Formula & Symmetry & System & Method & Result & experimental value \\
\hline
CrRh2VO6 & P21 & - & r²SCAN+U & cell volume per atom 10 A^3/atom & - \\
Sn3As4 & P-43m & - & HSE06 hybrid DFT & theoretical min. direct gap 1.20 eV & - \\
AlBaGe & P-6m2, hexagonal & - & r2SCAN meta-GGA & magnetization M 0.0 μB per atom & - \\
AlMnSi & P4/nmm, tetragonal & - & r2SCAN meta-GGA & maximum local magnetic moment 2.20 μ_B; volume magnetization μ0M 0.60 T; magnitude of the spin polarization at the Fermi level 25 %; energy of the lowest non-ferromagnetic order relative to the ferromagnetic state 20 meV per magnetic atom & - \\
Pt6YbRb2 & R-3m, rhombohedral & - & r2SCAN meta-GGA & theoretical band gap 0.0 eV & - \\
Rb2MgSbI & P4/nmm & - & optB86b-vdW & cell volume per atom 39 A^3/atom & - \\
CuRb2P3S9 & P-1, triclinic & - & HSEsol & cell volume per atom 28 A^3/atom & - \\
MoWSr6O12 & R-3, rhombohedral & - & HSE06 hybrid DFT & theoretical band gap 4.1 eV & - \\
LiLuO2 & C2/c & - & HSE06 hybrid DFT & cell volume per atom 12 A^3/atom & - \\
HfLi2S3 & P-3m1, trigonal & - & r²SCAN+rVV10 & heat of formation -1.6 eV atom⁻¹ & - \\
Ni2Ta6C3S6 & P-3m1 & compare: mixture & DFT-LDA & LDA-calculated energy gap 0.00 eV & - \\
MnRbCl4 & P-1, triclinic & - & r²SCAN+U+rVV10 & cell volume per atom 27 A^3/atom & - \\
InAu4AgY2 & R-3m, rhombohedral & - & r2SCAN meta-GGA & magnetization M 0.0 μB per atom & - \\
LuPbCsF6 & P-1, triclinic & - & DFT (PBE) & heat of formation -3.2 eV atom⁻¹ & - \\
CuSe3Br & Pmna, orthorhombic & - & DFT (PBE) & cell volume per atom 28 A^3/atom & volume = 24.80 Å³/atom (diffraction) \\
GeTa2MoO10 & Cm & - & r2SCAN meta-GGA & ρ 4.87 g/cm^3; cohesion energy 6.34 eV atom⁻¹ & - \\
BaMn2P2O8 & R-3, rhombohedral & - & r²SCAN+U & maximum local magnetic moment 4.22 μ_B; volume magnetization μ0M 0.00 T; energy of the lowest non-ferromagnetic order relative to the ferromagnetic state -77 meV per magnetic atom & - \\
magnetite (iron(II,III) oxide) & - & - & r2SCAN meta-GGA & cell volume per atom 10 A^3/atom & volume = 10.57 Å³/atom (293 K, diffraction) \\
PbKAs & P63/mmc, hexagonal & - & HSE06 hybrid DFT & theoretical min. direct gap 0.46 eV & - \\
FeAgK2I6 & P21/c, monoclinic & - & r²SCAN+rVV10 & cell volume per atom 34 A^3/atom & - \\
Mg5GeSb2 & R-3m & - & HSE06 hybrid DFT & theoretical min. direct gap 1.62 eV & - \\
BaNiO2 & I212121 & - & r²SCAN+U & maximum local magnetic moment 1.47 μ_B; volume magnetization μ0M 0.00 T; energy of the lowest non-ferromagnetic order relative to the ferromagnetic state -137 meV per magnetic atom & - \\
Pt5S2Br6 & Immm, orthorhombic & - & r²SCAN+rVV10 & theoretical band gap 0.3 eV & - \\
AlGa2Te3 & Cm, monoclinic & - & r²SCAN+rVV10 & magnetization M 0.0 μB per atom & - \\